rev-vdW-DF2 gives Ru2AsSi [Fm-3m] a computed VBM–CBM gap of 0.00 eV.
PET-OMat-S (machine-learned potential) predicts that La1 Mn1 Si2 [Cmcm] has a volume per atom of 18.6 Å3/atom. As measured, it has a volume of 18.86 Å³/atom (293 K, diffraction).
GFN1-xTB (tight binding) gives Re1 S1 Se7 W3 [P3m1] (remark: doubtful: it relaxed to a cell whose proportions differ from the given one's by over 8%) an electronic density of states near the Fermi level (within about 0.4 eV) of 0.274 states/eV per atom.
PBE0 gives cubic SnTe (under 1.5 GPa) (remark: doubtful: the run may have ended in a false, metastable or unconverged electronic or spin state) a computed VBM–CBM gap of 0.64 eV. In the lab, SnTe (NaCl type, Fm-3m) at ambient pressure shows a band gap of 0.3 eV.
DFT-PBEsol predicts that Hf5Zr3N8 [Cm] (-3% uniaxial strain along [010]) has an electronic density of states near the Fermi level (within about 0.4 eV) of 0.293 states/eV per atom and an axial stress under uniaxial loading (tensile positive) of -11.59 GPa.
GLLB-SC predicts that h-BN [P63/mmc] (+2% (0001) biaxial strain, out-of-plane dimension fixed) has a computed lowest direct band-gap energy E_dir of 6.169 eV. In experiments on BN (hexagonal (layered), P63/mmc), the smallest direct gap is 6.42 eV (film, 300 K, photocurrent excitation spectroscopy).
B3LYP gives pyrite-type RuTe2 (+2% (001) biaxial strain) (remark: doubtful: the step to a band edge, which was taken from another method's bands, may not hold here) a computed VBM–CBM gap of 1.35 eV. In the lab, unstrained RuTe2 (Pa-3) shows a band gap of 0.39 eV (single crystal, optical absorption).
PET-OMat-S (machine-learned potential) predicts that ordered CdS0.75Se0.25 [Pm] has a volume per atom of 27.1 Å3/atom.